Within HSE06@PBE, MgSn$_3$O$_4$ (Pmm2, orthorhombic) is found to have a calculated band gap of 0.86 eV.
Within DFT-PBE, Mg$_{\mathrm{Cu}}$ in CuAg$_3$Cl$_4$ (P$\bar{4}$3m, cubic) (1 in 4) is found to have a length of lattice vector a of 5.931 Å, an average nearest-neighbor distance at the 4-coordinate dopant site of 2.388 Å and a ΔV/V (per-atom volumes) of 2.222 %.
Experiment gives bulk SnS2 (2H polytype, hexagonal layered, P-3m1) a band gap of 2.25 eV (single crystal, 300 K, FTIR optical absorption). Within HSE06@PBE, the (1 1 0) face of tin disulfide (SnS$_2$) (I$\bar{4}$2d, tetragonal) (7.8 Å film) is found to have a calculated band gap of 2.73 eV.
The (0 1 0) face of nickel trialuminide (NiAl$_3$) (C2/m, monoclinic) (8.3 Å film) was studied in WC, where its density of states N(E) averaged over approximately E$_F$ ± 0.2 eV equals 0.414 states/eV per atom.
A (110) film of InP (about 10 Å thick, with N for the outermost P) was studied in DFT-PBEsol, where its valence band maximum below the vacuum level equals 4.79 eV.
InGaAlN$_3$(0 0 1) surface (P2$_1$, monoclinic) (9.8 Å film) was studied in HSE06@PBE, where its valence band maximum below the vacuum level equals 6.95 eV.
Fe$_{\mathrm{Ru}}$ in orthorhombic ruthenium diboride (1 in 8) was studied in revTPSS (remark: doubtful: it includes the strain energy of another functional's geometry), where its substitution energy E$_{sub}$ equals 0.27 eV.
V$_{\mathrm{O}}$ (q = 0) (site 2 of 3) in PdNb$_2$O$_3$S$_3$ (Cm, monoclinic) (27-atom cell) was studied in PBE+D3(BJ), where its density of states N(E) averaged over approximately E$_F$ ± 0.4 eV equals 0.161 states/eV per atom.